Computed values

| formula | space group | case | expt. | method | remark | result |
|---|---|---|---|---|---|---|
| HfSe₂ | P2₁/c | - | - | DFT-PBE | - | minimum optical phonon frequency ω_min at the Γ point (imaginary modes negative) 47.67 cm⁻¹ |
| Bi₄CdSnTe₈ | - | 2D form | - | DFT (r2SCAN) | doubtful | electron affinity (EA) 5.13 eV |
| TiNbC2 | P4/mmm | at 4.5 GPa | - | DFT (LDA) | - | electronic DOS in a window of about ±0.2 eV centered on the Fermi energy 0.322 states/eV per atom; average Fermi velocity 6.227 10⁵ m/s |
| InNa₅S₂Se₂ | P2₁ | [001] axis strained uniaxially by -1% | - | DFT-PBEsol | - | maximum distance from Na to its first-shell neighbors 3.704 Å; average strain perpendicular to the loading direction 0.431 % |
| HfTiSi3Ge | Cm | - | - | PET-OMat-S (machine-learned potential) | without LO-TO splitting | ω_max(Γ) 412 cm⁻¹ |
| 4H-SiC | P63mc | started as P63mc (form 2) | formation enthalpy = -66.6 kJ/mol (4H) | PET-OMAD-S (machine-learned potential) | - | formation energy -0.27 eV per atom |
| AlC₂Ti₃ MAX phase | - | - | Poisson's ratio = 0.2 (295 K, pulse-echo ultrasound), longitudinal speed of sound = 8880 m/s (312 MAX phase), transverse speed of sound = 5.44 km/s (polycrystal, ultrasonic pulse-echo), Debye temperature = 758 K (312 MAX phase, from elastic constants) | DFT (r2SCAN) | - | second-order elastic constant C33 319.8 GPa; second-order elastic constant C44 130.2 GPa; Poisson's ratio νH in the Hill approximation 0.177; longitudinal acoustic velocity (polycrystalline average) 9.116 km s⁻¹; polycrystalline shear wave velocity 5.711 km s⁻¹; Debye temperature ΘD from the average sound velocity 803.4 K |
| wurtzite MgO | P63mc | - | - | rigid-ion Morse (force field) | - | energy difference ΔE vs. the rock salt (B1) structure 135.4 meV/atom |
| O₈SiZr₃ | P4̄3m | [110] axis strained uniaxially by +2.4% | - | DFT (r2SCAN) | - | ΔE vs. the undeformed cell 4.701 meV/atom; uniaxial stress (tension positive) 5.887 GPa |
| In2AlAs2Sb | Imm2 | +2.4% uniaxial strain along [001] | - | hybrid DFT (HSE06) | - | calculated VBM–CBM gap 0.56 eV |
| RbTeTl | Pnma | - | - | DFT-PBEsol | - | CBM effective mass 0.57 m_e |
| perovskite CoF₃Rb | - | - | density = 4.76 g/cm³ (perovskite), a = 4.138 Å (cubic perovskite, 298 K) | DFT-PBEsol | - | density 4.937 g/cc; average nearest-neighbour interatomic distance 2.207 Å; lattice parameter a 4.076 Å; average distance from the Co site to its 6 nearest neighbors 2.038 Å |
| NiC3P4 | I-42m | - | - | DFT (LDA) | - | electronic DOS in a window of about ±0.2 eV centered on the Fermi energy 0.034 states/eV per atom |
| PbGeSSe | Pm | -1.2% biaxial strain in the (001) plane | - | PBE0 | - | calculated smallest valence-to-conduction band gap at the same k-point 1.800 eV |
| Br₂GeIRb | P4/mmm | - | - | PBE+D3(BJ) | without LO-TO splitting | ω_max(Γ) 77 cm⁻¹ |
| F₂OSn₂ | C2/m | - | - | r2SCAN+rVV10 | doubtful: the k-points may have missed a band edge, or a crossing of bands | hole effective mass mh* harmonically averaged over directions 0.772 m_e |
| hexagonal Mg₂Ni | - | [0001] axis strained uniaxially by -2% | - | PET-OMat-S (machine-learned potential) | - | ΔE vs. the undeformed cell 2.389 meV/atom; uniaxial stress (tension positive) -2.243 GPa |
| Al₂GaN₃ | P3m1 | - | - | DFT-PBE | - | minimum optical phonon frequency ω_min at the Γ point (imaginary modes negative) 146.2 cm⁻¹; ε∞ (isotropic average) 5.021 |
| Au | Im-3m | - | - | AM05 | - | electronic DOS in a window of about ±0.2 eV centered on the Fermi energy 0.275 states/eV per atom; average Fermi velocity 14.32 10⁵ m/s; second-order elastic constant C11 171.4 GPa; second-order elastic constant C12 173.1 GPa; second-order elastic constant C44 88.71 GPa |
| rock-salt BaS | - | external pressure of 1 GPa | BaS (rock salt, Fm-3m) at ambient pressure: band gap = 3.78 eV (indirect) | hybrid DFT (HSE06) | - | calculated VBM–CBM gap 3.15 eV |
| Sc2AlN3 | Immm | - | - | DFT-PBE | - | total (electronic + ionic) dielectric constant 163.2 |
| PtS₂ | P3̄m1 | - | PtS2 (P-3m1): highest zone-centre phonon = 343 cm⁻¹ (film, Raman) | vdW-DF-cx | without LO-TO splitting | ω_max(Γ) 339 cm⁻¹ |
| Bi₂FeO₆Ru | R3 | (0001)-plane biaxial strain: -1.2% | - | DFT-PBE | not the ground state; doubtful | magnetic moment per atom 0.40 μB/atom |
| SnSiGeO6 | P1 | -4.5% biaxial strain in the (001) plane, other dimensions held | - | DFT-PBE | - | ΔE vs. the undeformed cell 13.64 meV/atom; ⟨σ∥⟩ (tension positive) -3.486 GPa |
| O₃PbTi | Amm2 | (001)-plane biaxial strain: -1% | - | DFT-PBE | - | maximum distance from Ti to its first-shell neighbors 1.966 Å; strain perpendicular to the (001) plane 0.744 % |
| Sb2Se2Te | R-3m | - | - | HSE06@PBE | - | calculated VBM–CBM gap 0.44 eV |
| As₄Mo₃Ta | P6̄m2 | - | - | DFT-PBE | - | average volume per atom 16.7 Å³/atom |
| Ba2BiTaO6 | Pmm2 | - | - | LAK | doubtful | hole effective mass mh* harmonically averaged over directions 1.050 m_e |
| AlGaN₂ | P3m1 | (0001) plane strained biaxially by -2.4%, remaining dimensions unchanged | - | GW (G₀W₀@LDA) | - | calculated smallest valence-to-conduction band gap at the same k-point 4.436 eV |
| InN₂Sc | Cm | - | - | DFT (r2SCAN) | doubtful: it includes the strain energy of another functional's geometry | formation energy -1.05 eV per atom |
| Pb₅S₂Se₂Te | I4̄m2 | external pressure of 1 GPa | - | SevenNet-l3i5 (machine-learned potential) | - | average volume per atom 33.4 Å³/atom |
| CoGeTb | Pnma | - | - | DFT-PBE | - | average volume per atom 17.6 Å³/atom |